| Compound | Symmetry | System | experimental value | Theory | Remark | Cell volume per atom [Å³ per atom] |
|---|---|---|---|---|---|---|
| antiperovskite Lu3AlC | - | - | - | PBEsol | - | 20.6 |
| Sc2NiRuGa2 | Pmma | 1 + 1 superlattice | - | HSE06 | - | 15.8 |
| Mn3Co | #59 | - | - | HSE06 | - | 10.0 |
| InAlSb2 | #186 | - | - | SevenNet-0 (machine-learned potential) | - | 31.0 |
| HfZrTiAlN | #51 | 2 + 2 superlattice | - | PET-OMat-S (machine-learned potential) | - | 16.2 |
| HfTaTeSSe2 | #6 | 2 + 2 superlattice | - | r2SCAN+rVV10 | - | 24.0 |
| SnPbSb2O4ICl | Amm2 | 1 + 1 superlattice | - | MS2 | - | 20.1 |
| ScAlTe2 | #187 | 2 + 2 superlattice | - | r2SCAN | - | 26.8 |
| Cr8InGa | #83 | 1 + 1 superlattice | - | r2SCAN | not the ground state; doubtful | 12.4 |
| Ba3Sr3Sn2O2 | R-3m | 2 + 2 superlattice | - | r2SCAN | - | 30.0 |
| NiAs-type MgTe | #194 | - | MgTe (P63mc): volume = 32.42 Å³/atom (diffraction) | r2SCAN | - | 26.3 |
| TaTiSi2 | #11 | 4 + 4 superlattice | - | MS-B86bl | - | 15.0 |
| cubic CaSiO3 perovskite | #221 | - | CaSiO3 (P-1): volume = 13.26 Å³/atom (diffraction) | HSE06 | - | 9.1 |
| La2AgAuO4 | #2 | 1 + 1 superlattice | - | SevenNet-0+D3(BJ) (machine-learned potential) | - | 18.1 |
| CdHgSe2 | #123 | 3 + 3 superlattice | - | r2SCAN | - | 23.5 |
| Sr4GeSi3 | #25 | - | - | HSE06 | - | 27.9 |
| SrCaPd2Ga | #3 | 2 + 2 superlattice | - | PET-OMat-S (machine-learned potential) | - | 23.5 |
| L12 TiIr3 | #221 | - | volume = 14.36 Å³/atom (diffraction) | HSE06 | - | 14.1 |
| Sr2CaMgPb2 | Pmc21 | 1 + 1 superlattice | - | r2SCAN | - | 33.1 |
| CdHgZn4Se2Te4 | #21 | 2 + 2 superlattice | - | r2SCAN | - | 25.9 |
| La2Pt2CuAuZn4 | #115 | 1 + 1 superlattice | - | r2SCAN | - | 19.4 |
| TiNbIr2SiGe | #156 | 1 + 1 superlattice | - | PET-OMat-S (machine-learned potential) | - | 15.1 |
| rutile SnO2 | P42/mnm | - | volume = 11.91 Å³/atom (diffraction) | SCAN | - | 12.1 |
| Na2SrSeS | #164 | 4 + 4 superlattice | - | SOGGA | - | 25.5 |
| inverse perovskite Sc3InC | - | - | - | PBEsol | - | 18.3 |
| Y3ZrRh4 | #123 | - | - | PET-OMAD-S (machine-learned potential) | - | 18.8 |
| Sr2MnZnO2Se2 | #156 | - | - | r2SCAN | - | 21.2 |
| CdHgO2 | #51 | 1 + 1 superlattice | CdHgO2 (C2/m): volume = 15.04 Å³/atom (diffraction) | r2SCAN+D3(BJ) | - | 13.9 |
| YLu | #187 | 3 + 3 superlattice | - | PBEsol | - | 29.4 |
| La2Au8InAg | P-4m2 | 1 + 1 superlattice | - | HSE06 | - | 20.9 |
| V6GaIr | #200 | 1 + 1 superlattice | - | PBEsol | - | 13.2 |
| TaVPd | #99 | 1 + 1 superlattice | - | PET-OMat-S (machine-learned potential) | - | 15.7 |